DFT results

1. Hf2TiWNi2Si6 in Cm: hybrid DFT (HSE06) (remark: doubtful: it includes the strain energy of another functional's geometry) enthalpy of formation -0.45 eV/atom
2. Zr2Si in I4/mcm: PET-OMat-S (machine-learned potential) enthalpy of formation -0.79 eV/atom [experimental value: formation enthalpy -210 kJ/mol (298 K)]
3. NiCu4Ag2In2 in C2/m: DFT (PBEsol) enthalpy of formation 0.03 eV/atom
4. Ti2MnIr2PdAl2 in P-4m2: PET-OMat-S (machine-learned potential) enthalpy of formation -0.84 eV/atom
5. HoAs2O4I in P4/mmm: DFT (PBEsol) enthalpy of formation -1.76 eV/atom
6. CaTl2I4 in C2/m: DFT (PBEsol) enthalpy of formation -1.20 eV/atom
7. In2Sn3S3Te3 in R3m: r²SCAN+rVV10 enthalpy of formation -0.42 eV/atom
8. Ba3Ti2O7 in Imm2: MACE-MPA-0 (machine-learned potential) enthalpy of formation -3.16 eV/atom
9. TiRuRhTl in F-43m: DFT (r2SCAN) enthalpy of formation -0.33 eV/atom
10. CaMg2NiSe4 in Fmmm: DFT (r2SCAN) enthalpy of formation -1.30 eV/atom
11. AgNaTa2O6 in Amm2: SevenNet-0 (machine-learned potential) enthalpy of formation -2.34 eV/atom
12. W2MoPt in R-3m: hybrid DFT (HSE06) (remark: doubtful: it includes the strain energy of another functional's geometry) enthalpy of formation 0.27 eV/atom
13. Ba3La3YO9 in R3: WC (remark: doubtful: it includes the strain energy of another functional's geometry) enthalpy of formation -3.32 eV/atom
14. BaRhIrSn2 in P4/nmm: DFT (PBEsol) enthalpy of formation -0.53 eV/atom
15. NbRh2Co in P4/mmm: DFT (PBEsol) enthalpy of formation -0.42 eV/atom
16. Y2Ni3RhB4C2 in C222: DFT (r2SCAN) enthalpy of formation -0.64 eV/atom
17. Cs2Na2Mg4Sb3As in I4mm: PET-OMAD-S (machine-learned potential) enthalpy of formation -0.55 eV/atom
18. Cr3Fe2Pt in P3m1: MACE-MPA-0 (machine-learned potential) enthalpy of formation 0.21 eV/atom
19. MgZnSe2 in I-42d: DFT (PBEsol) enthalpy of formation -0.93 eV/atom
20. Ta3V2Mo4 in P-3m1: optPBE-vdW (remark: doubtful: it includes the strain energy of another functional's geometry) enthalpy of formation -0.10 eV/atom
21. SrPbSSe in R3m: DFT (LDA) enthalpy of formation -1.49 eV/atom
22. CrAg2 in I4/mmm: DFT (PBEsol) enthalpy of formation 0.44 eV/atom
23. Ca2Ga6SiGe in Amm2: DFT (r2SCAN) enthalpy of formation -0.33 eV/atom
24. Ni4VSi3 in Cmm2: hybrid DFT (HSE06) enthalpy of formation -0.33 eV/atom
25. WMo2Se6 in P-6m2: SevenNet-l3i5 (machine-learned potential) (remark: doubtful: it includes the strain energy of another functional's geometry) enthalpy of formation -0.64 eV/atom
26. SnGeS2Se2 in Cm: DFT (r2SCAN) (remark: doubtful: it includes the strain energy of another functional's geometry) enthalpy of formation -0.31 eV/atom
27. L12 TiPd3 in Pm-3m: r²SCAN+rVV10 enthalpy of formation -0.66 eV/atom [experimental value: TiPd3 (P63/mmc): formation enthalpy -260 kJ/mol (powder, direct synthesis calorimetry)]
28. Ta2MnRu3 in P4/mmm: PET-OMat-S (machine-learned potential) enthalpy of formation -0.28 eV/atom
29. Nb2MoRu in P4/mmm: PET-MAD-S 1.6 (machine-learned potential) enthalpy of formation -0.26 eV/atom
30. Sb2WO6 in C2/m: DFT (r2SCAN) (remark: doubtful: it includes the strain energy of another functional's geometry) enthalpy of formation -1.75 eV/atom
31. MoSn3Se8 in P3m1: DFT (LDA) (remark: doubtful: it includes the strain energy of another functional's geometry) enthalpy of formation -0.29 eV/atom
32. LaW2Si2C in P4/mmm: hybrid DFT (HSE06) (remark: doubtful: it includes the strain energy of another functional's geometry) enthalpy of formation -0.43 eV/atom